Calculated properties

At the RPBE level, As2 Li3 Pt3 (110) (#63) shows an energy of sulfur adsorption with the revised Perdew–Burke–Ernzerhof (RPBE) functional of -1.18 eV.
According to a hybrid's calculation of manganese's light (HSE06 ΔSCF on r2SCAN+U's structure, scaled to measurement), BaZnO2 (Cmcm) has a Mn²⁺ emission energy of 2.119 eV.